As measured, GeSe (orthorhombic layered, Pnma) has an ionisation energy of 5.48 eV (XPS). Within GGA-PBE, a 2D form of rhombohedral GeSe (1 monolayer) (remark: doubtful) is found to have an ionization potential (IP) of 5.63 eV. the (11-20) LaY3O6 surface [P3m1, No. 156] (7.4 Å slab) was studied in r²SCAN, where its ionization potential (IP) equals 4.40 eV. Within r²SCANh, a sheet of ZrSnS4 [P2/m] (1 layer) is found to have an ionization potential (IP) of 7.24 eV. A sheet of CdCl2-type NiI2 [R-3m] (1 layer) was studied in PBE+D3(BJ) (remark: not the ground state), where its ionization potential (IP) equals 5.11 eV.